First-principles data

compound, symmetry, case, method, remark, result, experiment
alpha2-trititanium aluminide, -, "iron incorporated on the aluminum sublattice (Fe_Al), 1 in every 6 substituted", GGA-PBEsol, -, "a-axis lattice constant 5.660 angstrom; cell parameter along the c axis 4.602 angstrom; ⟨d_NN⟩ (dopant site, 12-fold coordination) 2.792 angstrom; per-atom volume change ΔV/V_0 -1.070 %", -
ZrTa5C6, C2/m, "(100) surface, 9.6 Å film", r²SCAN, -, DOS within ~0.2 eV of E_F 0.295 states/eV per atom, -
cristobalite silica(001) surface, P4_12_12, 8.6-Å-thick slab, GGA-PBE, doubtful: it includes the strain energy of another functional's geometry, surface energy per unit area 2.0 J m-2, SiO2 (amorphous): mean surface energy 0.26 J/m² (siloxane (Si-O-Si) surface)
AuLiGa, F-43m, "(110) surface, 6.4 Å film", RPBE+D3, doubtful: it includes the strain energy of another functional's geometry, surface energy per unit area 1.0 J m-2, -
LaZn2, Imma, -, MACE-MPA-0 (machine-learned potential), -, formation enthalpy -0.4 eV atom⁻¹, "formation enthalpy -101 kJ/mol (give or take 0.061, at 298 K, by solution calorimetry in tin)"
ordered LaAl0.5Ga0.5O3, C2/m, -, r2SCAN+D3(BJ), -, average volume per atom 11 A^3/atom, -
Sr3TaNb2O9, P-3m1, -, r²SCAN, -, density ρ 6.506 g cm⁻³; mean nearest-neighbor separation 2.171 angstrom; a-axis lattice constant 5.709 angstrom; cell parameter along the c axis 6.995 angstrom; average bond length from Ta to its 6 closest atoms 1.997 angstrom; average bond length from Nb to its 6 closest atoms 2.030 angstrom, -
MoSeTe, C2/m, "nanosheet, 1 monolayer", HSE06@PBE, -, calculated energy gap 1.6 eV, -